compound  symmetry  case  measured  functional  remark  result
BiCl12Cs4Ta  No. 166  +1% (0001) biaxial strain, out-of-plane dimension fixed  -  r²SCAN+D3(BJ)-ATM  doubtful: the result may have an error that comes from the set-up or the analysis  electron band mass 4.19 m0
ordered Sn0.125Ge0.875  No. 156  -  -  SevenNet-0 (machine-learned potential)  -  volume per atom 25 Å³/atom
ordered Sn0.125Ge0.125Si0.75O2  No. 5  (010) plane strained biaxially by -1%  -  rigid-ion Morse (force field)  -  E(ε) − E(0) 0.287 meV atom⁻¹; mean in-plane stress (negative in compression) -0.297 GPa
Te-I  -  +2% (0001) biaxial strain, out-of-plane dimension fixed  unstrained Te (crystalline tellurium, P3121): highest zone-centre phonon 142 cm⁻¹ (Raman scattering)  PBEsol+D3(BJ)  without LO-TO splitting  highest optical phonon frequency at Γ 126 cm⁻¹
As2S3  -  ultrathin sheet, uniaxial strain of -1% in the sheet plane, transverse to the shortest primitive vector  -  GGA-PBEsol  -  E(ε) − E(0) 0.126 meV atom⁻¹; uniaxial stress (tension positive) -0.066 N/m
PdNb2S6  -  sheet, +2% biaxial strain in its plane  -  GGA-PBEsol  -  calculated band-gap energy 0.0 eV
HfZr2TiO8  C222  +3% shear strain between [010] and [100]  -  rev-vdW-DF2  -  calculated band-gap energy 2.9 eV
Ta3NbN4O4  Cm  -  -  MACE-MPA-0 (machine-learned potential)  -  volume per atom 14 Å³/atom
Ag2PdSn  Pm  -1% uniaxial strain along [001]  -  GGA-PBEsol  -  DOS within ~0.2 eV of EF 0.355 states/eV per atom; E(ε) − E(0) 0.483 meV atom⁻¹; longitudinal stress in uniaxial tension (+) or compression (−) -0.960 GPa
Ge3Si3N8  Pm  +1.5% biaxial strain in the (001) plane, other dimensions held  -  MACE-MPA-0 (machine-learned potential)  -  E(ε) − E(0) 7.346 meV atom⁻¹; mean in-plane stress (negative in compression) 6.536 GPa
NbSi2C3  P3m1  -  -  LDA  -  volume per atom 11 Å³/atom
AgCrZrTe4  P2/m  -  -  r²SCAN  -  net magnetic moment μ 0.4 μB/atom
GeHf2N4  Pm  -  -  GGA-PBE  -  electron band mass 0.41 m0
rhombohedral perovskite CsGeI3  -  (11-20) plane strained biaxially by +0.5%  unstrained CsGeI3 (R3m): band gap 1.6 eV  GGA-PBEsol  -  calculated band-gap energy 0.7 eV
Al5IrNi2Ru2  No. 99  (001) plane strained biaxially by +2.25%  -  MACE-MPA-0 (machine-learned potential)  -  E(ε) − E(0) 13.73 meV atom⁻¹; mean in-plane stress (negative in compression) 7.297 GPa
NiPdSi4Ti2  No. 6  shear strain of +2.25% between the [010] and [001] directions  -  GGA-PBEsol  -  calculated band-gap energy 0.0 eV
ordered In0.5Ga1.5NAs  No. 6  uniaxial [010] strain of +0.5%  -  MACE-MPA-0 (machine-learned potential)  -  E(ε) − E(0) 0.111 meV atom⁻¹; longitudinal stress in uniaxial tension (+) or compression (−) 0.400 GPa
ordered Si0.5Ge0.5  No. 11  (001) plane strained biaxially by +2%  -  Tersoff (force field)  -  volume per atom 22 Å³/atom
Sr2HfZrO6  Fm-3m  at 3 GPa  -  LDA  doubtful  mh* (harmonic average over directions) 1.184 m0
CN5V6  No. 10  (001) plane strained biaxially by +1%  -  optB86b-vdW  -  DOS within ~0.4 eV of EF 0.826 states/eV per atom
CdMgNiO3  No. 63  -  -  GGA-PBEsol  -  heat of formation -1.4 eV per atom
As2In6PSb3  No. 157  -  -  SevenNet-l3i5 (machine-learned potential)  -  frequency of the lowest Γ-point optical mode (negative values denote imaginary frequencies) 41.70 cm⁻¹
L12 MnNi3  No. 221  -  volume 11.60 Å³/atom (diffraction)  GGA-PBEsol  -  volume per atom 11 Å³/atom
InO2ScSe  No. 10  pressure: 10 GPa  -  GGA-PBEsol  -  a 4.067 Å; length of lattice vector b 3.317 Å; c-axis lattice parameter 5.900 Å; theoretical density 5.950 g cm⁻³; average nearest-neighbor distance 2.127 Å; shortest Sc–X distance (X in the first shell) 1.964 Å
O6Pb2SnTi  No. 25  -  -  r²SCAN  -  mh* (harmonic average over directions) 0.605 m0
PtSb3Zn  No. 107  -  -  MACE-MPA-0 (machine-learned potential)  doubtful: it includes the strain energy of another functional's geometry  heat of formation 0.0 eV per atom
t-O2Zr  -  -  highest zone-centre phonon 648 cm⁻¹ (tetragonal, powder, Raman spectroscopy)  LDA  without LO-TO splitting  highest optical phonon frequency at Γ 669 cm⁻¹
hexagonal close-packed Zn  -  -  -  GGA-PBEsol  -  DOS within ~0.2 eV of EF 0.190 states/eV per atom
NbTe4  P4/mcc  -  -  GGA-PBE  doubtful: it includes the strain energy of another functional's geometry  heat of formation -0.3 eV per atom
B2 FeRh  No. 221  -  -  RPBE  -  heat of formation -0.1 eV per atom
ordered Cd0.5Hg0.5S  No. 115  -  -  r²SCAN  -  volume per atom 26 Å³/atom
ordered In1.5Al0.5BN3  No. 8  -  -  rev-vdW-DF2  -  volume per atom 12 Å³/atom